Simulation summary

At the PET-OMat-S (machine-learned potential) level, NbNi₅RuW (Pmm2, #25) (under biaxial strain of -2% in the (001) plane) shows an energy relative to the unstrained cell of 9.064 meV/atom and a mean in-plane stress, positive in tension of -5.977 GPa.
According to EAM (force field), Co₃CuNi₄ (Cm, #8) has a shear modulus (Hill average) of 74.77 GPa, a Young's modulus (Hill average) of 196.2 GPa, a Poisson's ratio (Hill average) of 0.312, a longitudinal speed of sound in a polycrystal of 5.547 km/s, a transverse speed of sound in a polycrystal of 2.901 km/s and an elastic Debye temperature of 433.1 K.
At the r2SCAN level, Re2Ir3Zn (P4/mmm) shows a reflectance at 589 nm of 61.28 %, a refractive index at 589 nm of 4.085, an extinction coefficient at 589 nm of 4.042, a refractive index at 193 nm of 1.453 and an extinction coefficient at 193 nm of 2.510.
At the WC level, Cu₅Si (C2/m, #12) (remark: doubtful: it includes the strain energy of another functional's geometry) shows a formation energy of -0.09 eV per atom.
At the vdW-DF2 level, MnSb₂Sc₃Zr₃ (P-62m, #189) (at 2 gigapascals) (remark: doubtful: the result may owe much to the strain of another method's geometry) shows a net magnetic moment of 0.00 μB per atom.
At the TM level, NbW2Al (P4/mmm) (P4/mmm order with 67% unlike pairs) shows a density of states within about 0.4 eV of the Fermi level of 0.729 states/eV per atom.
In experiments on unstrained BMo (β, Cmcm), the band gap is 0 eV (metallic, no gap). At the MVS level, CrB-type BMo (-0.8% uniaxial deformation along [010]) shows a computed band gap of 0.00 eV.
At the r²SCAN+SOC level, BaF₆NaV (P312, #149) (under biaxial strain of +0.5% in the (0001) plane) shows a net magnetic moment of 0.22 μB per atom.
According to r2SCAN, As₅Hf₂PY₄ (Cm, #8) (+2.4% uniaxial deformation along [010]) has a longest distance from Y to its first shell of neighbours of 2.904 Å and a mean transverse strain of -0.595 %.
According to r²SCAN+D3(BJ), C₂H₁₆Ga₉N (P2₁, #4) (remark: doubtful) has a hole mass (harmonic mean over directions) of 1.450 m_e.
At the r²SCAN+rVV10 level, Cr2SbTe6 (P-31m) shows a volume of 27.9 Å³ per atom.
At the r2SCAN level, TlLiIrCl6 (P312) shows a formation energy of -1.07 eV per atom.
At the r2SCAN level, Ba₅Hf₄O₁₃ (I4/mmm, #139) (+1% uniaxial deformation along [001]) shows a mean transverse strain of -0.201 %.
According to LDA, Nb2Co3Cu (R-3m) (+2% biaxial strain in the (10-10) plane, other dimensions held) has a density of states within about 0.2 eV of the Fermi level of 1.492 states/eV per atom.
Measurements on Co4N (Pm-3m) find an ordered moment of 1.48 μB (film, for Co, 300 K, XMCD). According to r2SCAN, antiperovskite Co₄N (at 4 gigapascals) has a density of states within about 0.2 eV of the Fermi level of 0.993 states/eV per atom, a spin polarisation near the Fermi level of -80.04 % and a largest spin moment on one atom of 2.080 μB.
At the HSE03 level, Ti3TaNb2GeSi2 (Amm2) shows a density of states within about 0.2 eV of the Fermi level of 0.541 states/eV per atom.